DFT results

crystal  symmetry  system  method  average volume per atom [A^3/atom]  observed
ScRh₄Be₆  No. 187  -  r2SCAN  11.8  -
tantalum phosphide  No. 187  -  r2SCAN  15.8  -
NaCuSe  No. 129  -  r2SCAN  18.7  volume = 19.11 Å³/atom (diffraction)
perovskite KTO  -  -  r2SCAN  12.7  volume = 12.69 Å³/atom (298 K, diffraction)
LiRh2Al  Fm-3m  -  r2SCAN  12.6  -
MgPdSb  No. 186  -  r2SCAN  20.7  -
titanium oxysulfate  No. 19  -  r²SCAN+rVV10  12.9  TiO(SO4) (Pnma): volume = 12.95 Å³/atom (298 K, diffraction)
KIr₂Si₂  No. 139  -  r2SCAN  18.5  -
CuInGe₂P₄  No. 82  -  HSE06  20.7  -
NaAlSiS₄  No. 82  -  r2SCAN  22.6  -
Na₂TeCl₆  No. 162  -  r²SCAN+rVV10  25.6  -
RaHCl  No. 129  -  LDA  23.4  -
RbCrSe  No. 129  -  r²SCAN+rVV10  26.0  -
Cd₃SnSe₅  No. 21  -  r²SCAN+rVV10  28.8  -
NbOBr3  P-421m  -  r²SCAN+rVV10  26.0  -
MgP  No. 225  -  PBEsol  18.5  -
Ca₂ThS₃  No. 129  -  r2SCAN  23.2  -
antifluorite Na2Se  Fm-3m  -  HSE06  26.1  volume = 26.31 Å³/atom (diffraction)
RhPb₂  No. 139  -  PBE  24.4  RhPb2 (I4/mcm): volume = 21.64 Å³/atom (diffraction)
Ac₃MgAlS₇  No. 173  -  r2SCAN  24.9  -
zinc tetracyanonickelate(II)  No. 49  -  r2SCAN  17.7  -
Ba₂Au₃Ge₅  No. 72  -  r2SCAN  22.8  -
Mg(NH₂)₂  No. 72  -  r²SCAN+D3  10.0  Mg(NH2)2 (I41/acd): volume = 9.67 Å³/atom (diffraction)
ScTiMo₂C₄  No. 164  -  PBEsol  10.3  -
D022 NbPd3  I4/mmm  -  r2SCAN  15.3  volume = 15.01 Å³/atom (diffraction)
LuCdCCl  No. 164  -  r²SCAN+rVV10  18.6  -
BaPtGe  P213  -  r2SCAN  26.1  volume = 25.59 Å³/atom (diffraction)
In4Ga3Se3  P-3  no spin  r²SCAN+rVV10  25.4  -
Rb₂TiSe₃  No. 63  -  r²SCAN+rVV10  31.4  -
K₂Pd₂In  No. 129  -  r2SCAN  39.6  -
CsCl-type HfRh  -  -  r2SCAN  17.2  volume = 16.80 Å³/atom (diffraction)
rutile zinc difluoride  -  -  r2SCAN  11.5  volume = 11.56 Å³/atom (diffraction)